First-principles data

Formula & Space group & Case & Functional & Remark & Result & observed \\
\hline
trigonal ordered MoS$_{1.5}$Se$_{0.5}$ & P3m1, no. 156 & - & PBEsol & - & theoretical largest energy gap near the Fermi level 0.751 eV; theoretical E$_{gap}$ (HOMO-LUMO) 0.751 eV & MoS1.5Se0.5 (alloy, P63/mmc): optical gap = 1.79 eV (1 layer, photoluminescence) \\
rhombohedral dicalcium nitride & R-3m, no. 166 & (11-20) surface plane, 8.9 Å thick & PBE & - & E$_{vac}$ − E$_F$ 1.25 eV & Ca2N (R-3m): work function = 2.6 eV (photoemission) \\
tetragonal In$_3$P$_2$As & I-4m2, no. 119 & (100) surface plane, 4.3 Å thick & HSE03 & - & EA 3.36 eV & - \\
MgCo2S4 & Fd-3m & I substituting for S, 1 in 16 & LDA & doubtful & M$_{tot}$ per cell 0.000 Bohr magnetons; largest single-site spin moment (m$_{max}$) 0.000 Bohr magnetons & - \\
orthorhombic nickel germanide & - & (100) surface plane, 10.7 Å thick & PBEsol & - & average nearest-neighbour interatomic distance 2.343 angstrom; geometric slab thickness excluding atomic radii 9.903 angstrom; shortest nearest-neighbor distance 2.307 angstrom & - \\
monoclinic Mo$_2$Ti$_3$Hf$_3$N$_4$ & C2, no. 5 & - & r2SCAN & - & volumetric mass density 9.397 g/cc; average nearest-neighbour interatomic distance 2.077 angstrom; lattice constant a 6.018 angstrom; unit-cell edge length b 8.974 angstrom; lattice parameter c 6.072 angstrom; conventional unit cell angle β 92.41 deg & - \\
ZrTiS4 & P-3m1 & P substituting for S (next to 3 Zr), 1 in 16 & PBE+D3(BJ) & - & substitution energy E$_{sub}$ 2.48 eV & - \\
AlPO4 & I-4 & neutral Al-on-P antisite, under -1.5% of biaxial strain in the (001) plane, 48-atom cell & r2SCAN & - & M$_{tot}$ per cell 2 Bohr magnetons; largest single-site spin moment (m$_{max}$) 0.393 Bohr magnetons & - \\
rhombohedral Co$_2$BaAsPO$_8$ & R3, no. 146 & - & PBE & - & volumetric mass density 4.782 g/cc; average nearest-neighbour interatomic distance 1.803 angstrom; lattice constant a 4.903 angstrom; lattice parameter c 24.48 angstrom; mean nearest-neighbour (NN) distance of arsenic for a coordination number of 4 1.732 angstrom; mean nearest-neighbour (NN) distance of phosphorus for a coordination number of 4 1.561 angstrom & - \\
trigonal SnGe$_3$Si$_8$ & P3m1, no. 156 & neutral silicon monovacancy (V$_{Si}$) (site 3 of 8), 36-site supercell, all Δμ = 0 relative to the elemental phases & PBEsol & - & formation energy E$_f$ 1.25 eV & - \\
GeSSe & - & sheet, under -1% of biaxial strain in its plane & PBEsol & - & lattice constant a 3.444 angstrom; geometric thickness (center to center of the outermost atoms) 2.938 angstrom & - \\
Bi3AlO6 (bismuth aluminum oxide) & R3, rhombohedral & Sn_Bi (site 3 of 3), 1 in 9 & PBE & - & substitution energy E$_{sub}$ 0.34 eV & - \\
orthorhombic Al$_6$NbTi & Cmmm, no. 65 & - & PBEsol & - & ΔH$_f$ -0.42 eV per atom & - \\
trigonal Ta$_2$ZrC$_3$ & P-3m1, no. 164 & (10-10) surface plane, 8.4 Å thick & PBE & - & average DOS within approximately ±0.2 eV of the Fermi level 0.333 states/eV per atom & - \\
Ag & R-3m & - & LDA & - & average DOS within approximately ±0.2 eV of the Fermi level 0.273 states/eV per atom; average electron speed at the Fermi level 13.55 10⁵ m/s & - \\
GaAl3O6 & R-3 & (11-20) surface, 4.9 Å film & r2SCAN & - & ionisation energy 7.66 eV & - \\
orthorhombic Ni$_4$CoSi$_{10}$ & Immm, no. 71 & zinc-for-nickel substitution (Zn$_{Ni}$) (site 2 of 2), 1/8 substitution & AM05 & doubtful: it includes the strain energy of another functional's geometry & substitution energy E$_{sub}$ 3.30 eV & - \\
monoclinic ordered K$_{0.8}$Na$_{0.2}$Cl & C2/m, no. 12 & (100) surface plane, 6.4 Å thick & PBE & - & theoretical bandgap 3.02 eV & - \\
MnP-type nickel monosilicide & - & gallium-for-silicon substitution (Ga$_{Si}$), 1/16 substitution & r2SCAN & - & mean dopant–neighbour distance over the 8 closest atoms 2.475 angstrom; relative change in volume per atom 0.704 % & - \\
monoclinic HfCaRb$_2$Se$_4$ & C2/m, no. 12 & - & PBEsol & - & V/N 28.4 Å³/atom & - \\
CrTe$_{2}$Zn & R$\bar{3}$m, rhombohedral & (11$\bar{2}$0) face, thickness t = 3.9 Å & LDA & not the ground state & E$_{vac}$ − E$_F$ 4.66 eV & - \\
monoclinic ordered Sn$_{0.5}$Ge$_{0.5}$S & Cm, no. 8 & (010) surface plane, 7.9 Å thick & vdW-DF2 & - & ionisation energy 4.90 eV & - \\
2H-zinc sulphide & - & (10-10) surface plane, 13.1 Å thick & r2SCAN & - & theoretical bandgap 2.84 eV & bulk ZnS (2H, P63mc): band gap = 3.91 eV (2 K, gap at Gamma) \\
tetragonal AlFe$_6$AsN$_2$ & I-42m, no. 121 & (100) surface plane, 10.4 Å thick & r2SCAN & - & average DOS within approximately ±0.2 eV of the Fermi level 0.744 states/eV per atom; spin polarization near E$_F$ -41.42 %; largest single-site spin moment (m$_{max}$) 2.368 Bohr magnetons & - \\
TiV4Si3 & I4/mcm & - & r2SCAN & - & average DOS within approximately ±0.4 eV of the Fermi level 0.783 states/eV per atom & - \\
monoclinic Mo$_2$W$_2$SSe$_7$ & Cm, no. 8 & neutral sulfur antisite on the selenium site (S$_{Se}$) (site 5 of 7), 24 atoms/cell & GFN1-xTB (tight binding) & - & theoretical largest energy gap near the Fermi level 1.136 eV; theoretical E$_{gap}$ (HOMO-LUMO) 1.136 eV & - \\
Li4CaPbTa4O14 & Cmmm & - & PBEsol & doubtful: the cell and its end members may not have kept one structure & alloy formation enthalpy from the I4/mmm parent compounds Li$_2$PbTa$_2$O$_7$ and Li$_2$CaTa$_2$O$_7$ 2.434 meV atom⁻¹ & - \\
tetragonal SnTiO$_4$ & I-4m2, no. 119 & - & PBE & - & lattice constant a 3.884 angstrom; lattice parameter c 10.38 angstrom; volumetric mass density 4.892 g/cc; average nearest-neighbour interatomic distance 2.003 angstrom; shortest nearest-neighbor distance 1.993 angstrom & - \\
tetragonal Ni$_5$PtFeMn & P4/mmm, no. 123 & - & PBEsol & - & lattice constant a 3.587 angstrom; lattice parameter c 7.103 angstrom & - \\
FeVS2Te2 & Cm & sheet, 2 layers & vdW-DF-C09 & doubtful & E$_{vac}$ − E$_F$ 4.32 eV & - \\
rhombohedral B$_5$P$_3$As$_2$ & R3m, no. 160 & - & r2SCAN & - & theoretical largest energy gap near the Fermi level 1.185 eV; theoretical E$_{gap}$ (HOMO-LUMO) 1.185 eV & - \\
tetragonal ZGP & P-4m2, no. 115 & - & PBE & - & theoretical E$_{gap}$ (HOMO-LUMO) 0.171 eV & - \\